{"compound": "La2Ni4Si3Ge", "space_group": "Amm2", "method": "GGA-PBEsol", "V/N [Å³ per atom]": 16.1}
{"compound": "GeSi₁₁", "space_group": "P1", "method": "PET-OMAD-S (machine-learned potential)", "V/N [Å³ per atom]": 20.2}
{"compound": "ordered Mg₀.₂₅Cd₀.₇₅Se₀.₅Te₀.₃₇₅S₀.₁₂₅", "space_group": "Cm", "method": "GGA-PBEsol", "V/N [Å³ per atom]": 29.3}
{"compound": "Ag₃LiO₂", "space_group": "R3̄m", "method": "GGA-PBE", "V/N [Å³ per atom]": 16.7, "experiment": "Ag3LiO2 (Ibam): volume = 14.10 Å³/atom (diffraction)"}
{"compound": "Ba3CdFe2O6", "space_group": "C2/m", "method": "SevenNet-l3i5 (machine-learned potential)", "V/N [Å³ per atom]": 16.9}
{"compound": "Al₁₂AsP₉Sb₂", "space_group": "Cm", "method": "GFN1-xTB (tight binding)", "V/N [Å³ per atom]": 21.9}
{"compound": "TiSi", "space_group": "Cmmm", "method": "r²SCAN", "V/N [Å³ per atom]": 14.4}
{"compound": "ordered Hf₀.₅Zr₀.₅C", "space_group": "R3̄m", "method": "MACE-MPA-0 (machine-learned potential)", "V/N [Å³ per atom]": 12.9}
{"compound": "ordered PbSi₁.₅Ge₀.₅", "space_group": "P6̄m2", "method": "GGA-PBE", "V/N [Å³ per atom]": 27.6}
{"compound": "BrCdI", "space_group": "P3m1", "method": "PBE+D3(BJ)", "V/N [Å³ per atom]": 32.2}
{"compound": "ordered Cd₀.₇₅Zn₀.₂₅Se₀.₇₅S₀.₂₅", "space_group": "Pm", "method": "PET-OMat-S+D3(BJ) (machine-learned potential)", "V/N [Å³ per atom]": 26.2}
{"compound": "AlInS3", "space_group": "R3c", "method": "GGA-PBEsol", "V/N [Å³ per atom]": 19.3}
{"compound": "KO₆SnTiZr", "space_group": "Cm", "method": "GGA-PBEsol", "V/N [Å³ per atom]": 19.8}
{"compound": "As₄CdSY₄", "space_group": "R3m", "method": "PET-MAD-S 1.6 (machine-learned potential)", "V/N [Å³ per atom]": 32.0}
{"compound": "double perovskite Cs2AgSbCl6", "space_group": "Fm-3m", "method": "PET-OMAD-S (machine-learned potential)", "V/N [Å³ per atom]": 29.6, "experiment": "volume = 30.32 Å³/atom (213 K, diffraction)"}
{"compound": "BrGaS", "space_group": "Pmmn", "method": "LDA", "V/N [Å³ per atom]": 21.6}
{"compound": "Al₂As₃Ga₄P₃", "space_group": "P1", "method": "r²SCAN", "V/N [Å³ per atom]": 21.5}
{"compound": "ordered Zn₀.₅Cd₀.₅Te", "space_group": "P4̄m2", "method": "GGA-PBE", "V/N [Å³ per atom]": 32.5}
{"compound": "simple cubic Ge", "method": "LDA", "V/N [Å³ per atom]": 18.5, "experiment": "Ge (Fd-3m): volume = 22.64 Å³/atom (298 K, diffraction)"}
{"compound": "sudburyite (PdSb)", "space_group": "P6₃/mmc", "method": "GGA-PBE", "V/N [Å³ per atom]": 21.6, "experiment": "volume = 20.10 Å³/atom (diffraction)"}
{"compound": "CSi₇", "space_group": "P4̄3m", "method": "GGA-PBEsol", "V/N [Å³ per atom]": 17.2}
{"compound": "CoMnSb₄", "space_group": "P2/m", "method": "MACE-MPA-0 (machine-learned potential)", "V/N [Å³ per atom]": 21.2}
{"compound": "HgO₃Re", "space_group": "Pm3̄m", "method": "GGA-PBE", "V/N [Å³ per atom]": 12.3}
{"compound": "Cr2Se2Te", "space_group": "R3m", "method": "rev-vdW-DF2", "V/N [Å³ per atom]": 21.3}
{"compound": "CoMn₂", "space_group": "Fmmm", "method": "MACE-MPA-0 (machine-learned potential)", "V/N [Å³ per atom]": 10.8}
{"compound": "AlAs₄Ga₅P₂", "space_group": "P1", "method": "GFN1-xTB (tight binding)", "V/N [Å³ per atom]": 23.1}
{"compound": "Fe₄Ni₇Pt₅", "space_group": "Cmm2", "method": "PET-OMat-S (machine-learned potential)", "V/N [Å³ per atom]": 12.7}
{"compound": "ordered Si₀.₅Ge₀.₅", "space_group": "Pm", "method": "GGA-PBE", "V/N [Å³ per atom]": 22.0}
{"compound": "SrPbHfZrO6", "space_group": "R3m", "method": "SevenNet-0 (machine-learned potential)", "V/N [Å³ per atom]": 14.7}
{"compound": "Sn4Ge3", "space_group": "C2/m", "method": "GGA-PBE", "V/N [Å³ per atom]": 25.5}
{"compound": "ordered Sn₀.₅Ge₀.₂₅Si₀.₂₅", "space_group": "Cm", "method": "GGA-PBE", "V/N [Å³ per atom]": 29.0}
{"compound": "ordered PdGe₀.₅Si₀.₅", "space_group": "Pmn2₁", "method": "GGA-PBEsol", "V/N [Å³ per atom]": 15.2}